Compound  Symmetry  Case  Theory  Remark  Result  expt.
Ta3VC2N2  P3m1  -  DFT-PBE  -  density of states within about 0.2 eV of the Fermi energy 0.584 states/eV per atom  -
tantalum zirconium nitride (TaZrN2)  P-6  -  RPBE  -  density of states within about 0.4 eV of the Fermi energy 0.361 states/eV per atom  -
zinc mercury telluride (ZnHgTe2)  P4/mmm  -  DFT-PBEsol  -  formation energy from the elements -0.1 eV atom⁻¹  -
magnesium zinc oxide (MgZn2O3)  P3m1  -  DFT-PBEsol  doubtful  low-frequency dielectric constant 8  -
GaAlPSb  Pmm2  -  hybrid DFT (HSE06)  doubtful: the step to a band edge, which was taken from another method's bands, may not hold here  theoretical E_g 1.0 eV  -
Co6TiSiGe5  P6mm  +0.75% uniaxial strain along [0001]  DFT-PBEsol  -  mean atomic volume 12 Å³ per atom  -
indium aluminum gallium oxide (In2AlGaO6)  Cm  -1.5% equibiaxial strain in (100)  DFT-PBEsol  -  mean atomic volume 12 Å³ per atom  -
iron nickel boride (Fe3NiB2)  Fmm2  +2% biaxial strain parallel to (001), zero out-of-plane strain  DFT-PBEsol  -  density of states within about 0.2 eV of the Fermi energy 0.674 states/eV per atom; electron spin polarization in an energy window around E_F -16.37 %; maximum local spin moment 2.006 μ_B  -
chromium manganese vanadium oxide (CrMnV2O8)  C2/m  +1% biaxial strain parallel to (001), zero out-of-plane strain  DFT-PBE  -  maximum local spin moment 3.655 μ_B; energy difference ΔE with respect to the unstrained lattice 1.841 meV per atom; average in-plane normal stress (+ tensile, − compressive) 2.430 GPa  -
Ta-Mn-Fe compound TaMnFe4  P6_3mc  -  DFT-PBE  -  density of states within about 0.4 eV of the Fermi energy 1.165 states/eV per atom; electron spin polarization in an energy window around E_F -6.07 %; maximum local spin moment 3.032 μ_B  -
rock-salt SnSe  Fm-3m  -  DFT-PBE  -  mean atomic volume 28 Å³ per atom  volume = 27.27 Å³/atom (diffraction)
BaCuTeF  P4/nmm  -  DFT (r2SCAN)  doubtful: it includes the strain energy of another functional's geometry  formation energy from the elements -2.1 eV atom⁻¹  -
cobalt palladium germanide (Co2PdGe)  Fm-3m  -  DFT-PBEsol  -  mean atomic volume 12 Å³ per atom  -
Co-Pd compound Co3Pd  C2/m  ferromagnetically ordered  DFT-PBE  doubtful: it includes the strain energy of another functional's geometry  formation energy from the elements 0.1 eV atom⁻¹  -
Ge5C7  Cm  -1.5% equibiaxial strain in (010)  GFN1-xTB (tight binding)  -  density of states within about 0.4 eV of the Fermi energy 0.152 states/eV per atom  -
La2SbF2Cl  P4mm  on the lattice of La2AsF2Cl  PET-MAD-S 1.6 (machine-learned potential)  -  elastic stiffness constant C44 28.42 GPa  -